Computed values

Ga3AlPAs3 (space group Pmm2, #25) by GGA-PBEsol (remark: doubtful) => average high-frequency dielectric constant 11.85, long-wavelength refractive index n∞ averaged over polarisation directions 3.442
KTaO3 (space group Pm-3m, #221), +5.4% shear strain between [001] and [110] by GGA-PBEsol => average high-frequency dielectric constant 5.481, long-wavelength refractive index n∞ averaged over polarisation directions 2.341; vs experiment: unstrained KTaO3 (Pm-3m): electronic permittivity = 4.3 (single crystal, infrared reflectivity), refractive index = 2.229 (single crystal, at 633 nm)
AuPO4 (space group C2/c, #15) by GGA-PBEsol => average high-frequency dielectric constant 4.082, long-wavelength refractive index n∞ averaged over polarisation directions 2.020
Mg2SeTe (space group P4/mmm, #123) by GGA-PBEsol (remark: doubtful) => average high-frequency dielectric constant 7.815, long-wavelength refractive index n∞ averaged over polarisation directions 2.796